## hexagonal Ga3PdSr2 (P-6m2, #187)
r²SCAN results
ΔEf: -0.63 eV atom⁻¹

## hexagonal Au2Pd3Ba (P6/mmm, #191)
r²SCAN results
modulus of rigidity (G): 42 GPa
E: 111 GPa

## SrBPO5 (P3121)
Boltzmann equation in r²SCAN results
Wigner coherence term as a fraction of the total lattice thermal conductivity at 300 K (r2SCAN, Boltzmann transport): 30.83 %
κL,max/κL,min at 300 K (r2SCAN, BTE): 3.37
smallest eigenvalue of the κL tensor at 300 K (r2SCAN-BTE): 0.98 W/m-K
mean relative phonon linewidth at 300 K (BTE, r2SCAN): 4.35 %
mean phonon thermal conductivity at 300 K calculated with the r2SCAN functional: 1.76 W/m-K

## rhombohedral MgBiO3 (R3, #146), temperature: 300, mass of: Mg, mass: 65.4
Boltzmann equation in r²SCAN, with Mg's mass set to 65.4 results
Tr(κph)/3 at T = 300 K from the phonon Boltzmann equation at the r2SCAN level, with one atomic species assigned a different mass: 3.55 W/m-K
largest principal value of the r2SCAN BTE lattice thermal conductivity tensor at 300 K with the mass of one element artificially altered: 3.62 W/m-K
κ_lat along the lowest-conductivity axis (T = 300 K, BTE, r²SCAN, mass of one atomic species changed): 3.52 W/m-K
κL,max/κL,min at 300 K (r²SCAN, BTE, mass of one element modified): 1.03
mean phonon thermal conductivity of the isotopically pure crystal at 300 K from the Boltzmann transport equation in r2SCAN, with the mass of one element altered: 3.56 W/m-K
mean phonon Γ/ω at 300 K (r2SCAN BTE, atomic mass of one species altered): 3.40 %

## TaMoN (P4/nmm)
GGA-PBEsol results
electrical resistivity due to phonon scattering at 300 K along the least resistive direction: 8.09 μΩ·cm
electrical resistivity anisotropy ratio (max/min): 6.03
Ziman resistivity ρe-ph at T = 77 K: 1.55 μΩ·cm
relative temperature coefficient of the electron-phonon resistivity, d(ln ρ)/dT, at 300 K: 0.386 % per K
Drude scattering time τ at 300 K: 13.6 fs
PBEsol plasma energy: 5.68 eV

## orthorhombic CuY3O (Cmcm, #63)
r²SCAN results
second-highest principal plasma energy divided by the highest: 0.75
solar absorptance αs (flat surface): 47 %
daylight transmittance at a film thickness of 200 nm: 0.00 %
quasi-static Q_LSPR (−ε1/ε2) at 555 nm: 0.37
555 nm reflectivity: 52 %
reflectivity difference ΔR between polarisations at λ = 555 nm: 4 points

## monoclinic MgCu2SiTeS3 (Cm, #8)
r²SCAN results
calculated direct gap Eg^dir: 1.56 eV

## monoclinic Al3Ba3N5 (C2/c, #15)
r²SCAN results
theoretical density: 5.04 g/cm^3
energy above the convex hull of competing phases: 17 meV/atom
cohesive energy: 4.91 eV atom⁻¹

## (10-11)-oriented trigonal HgMg2F6 surface (P-31m, #162)
r²SCAN results
IP: 8.52 eV

## orthorhombic Ca2Li3SbO6 (Fddd, #70)
r²SCAN results
magnetic moment: 0.00 μ_B/atom

## Mg4TiN4 (P-1)
r²SCAN results
theoretical density: 3.13 g/cm^3
energy above the convex hull of competing phases: 34 meV/atom
cohesive energy: 4.58 eV atom⁻¹

## rhombohedral bismuth telluride (R-3m, #166)
r²SCAN+D4 results
compression modulus: 27 GPa
observed: bulk modulus 28.1 GPa (powder, equation-of-state fit below 3.2 GPa)

## (100)-oriented tetragonal Ga7AgCa2 surface (P-4m2, #115)
r²SCAN results
surface energy per unit area: 0.89 J/m2

## antiperovskite lithium oxybromide (Pm-3m, #221), temperature: 300
Boltzmann equation in the hybrid HSE06 results
HSE06-BTE ⟨κl⟩ at 300 K: 5.17 W/m-K
κL along the lowest-κ direction at 300 K (HSE06, BTE): 5.17 W/m-K
lattice thermal conductivity anisotropy ratio κ_max/κ_min at 300 K (BTE, HSE06): 1.00
average phonon linewidth as a percentage of frequency at 300 K from a BTE calculation at the HSE06 level: 4.29 %
coherence (tunnelling) conductivity normalised to total κL at 300 K (HSE06 + BTE): 7.60 %

## orthorhombic Cu2SrGeSe4 (Ama2, #40)
r²SCAN results
phononic thermal conductivity κph parallel to the crystallographic a axis at 300 K from the BTE at the r2SCAN level: 1.44 W/m-K
b-axis κl at T = 300 K obtained by solving the BTE with the r²SCAN functional: 1.00 W/m-K
phonon thermal conductivity along the c axis at 300 K from r2SCAN Boltzmann transport calculations: 1.49 W/m-K
κ-weighted median phonon MFP (r2SCAN, BTE, 300 K): 30.8 nm
direction-averaged phonon thermal conductivity of the isotopically pure crystal at 300 K from the Boltzmann transport equation with r2SCAN: 1.32 W/m-K
Γ_4ph/Γ_total of heat-carrying phonons at 300 K (r2SCAN, BTE): 7.0 %

## monoclinic ZnIrPr2 (P21/m, #11)
r²SCAN results
intraband plasma energy at the r2SCAN level: 3.60 eV
r2SCAN resistivity of a square wire of width 8 nm at 300 K: 59.6 μΩ·cm
phonon contribution to the resistivity at 77 K (Ziman formula, r2SCAN meta-GGA): 12.82 μΩ·cm
Drude momentum relaxation time at T = 300 K calculated with r²SCAN: 6.3 fs
r2SCAN phonon-limited TCR at 300 K: 0.343 % per K
electrical resistivity anisotropy ratio (max/min): 1.83

## tetragonal In4CuAg3Te8 (P-4, #81)
strained cells' levels (r²SCAN, without spin-orbit coupling) results
deformation potential Ξ of the conduction band: 5.4 eV

## monoclinic CaSnAs2O8 (C2/m, #12)
HSE results
calculated energy gap: 4.30 eV

## trigonal Zr3Sc2N4 (P-3m1, #164)
r²SCAN results
hyperbolic bandwidth: 0.00 eV
CIELAB chroma C*ab: 18
lightness index L*: 66.6
a*: 6
b* component in CIE L*a*b* color space: 17
smallest principal value of ħω_p: 2.78 eV

## orthorhombic LuGe2 (Cmcm, #63)
r²SCAN results
hyperbolic bandwidth: 0.00 eV
CIELAB chroma C*ab: 6
lightness index L*: 78
a*: 4
b* component in CIE L*a*b* color space: 4
smallest principal value of ħω_p: 3.88 eV

## triclinic Cu3Tb7Te12 (P1, #1)
HSE results
remark: 4f levels left out
calculated energy gap: 1.00 eV

## orthorhombic InGe2Te3 (Immm, #71)
r²SCAN, for the best-conducting or the mean polarisation results
remark: above a zero of ε1 at 0.55 eV that is too damped to count
ħω_p of the lowest plasmon (most conductive polarisation or polarisation average): 15.43 eV

## Zn2WO4 (C2/c)
r²SCAN+U, of the electrons alone, at long wavelengths results
optical anisotropy Δn: 0.266
refractive index n: 2.516

## NaCl-type barium polonide
HSE results
magnetic moment: 0.00 μ_B/atom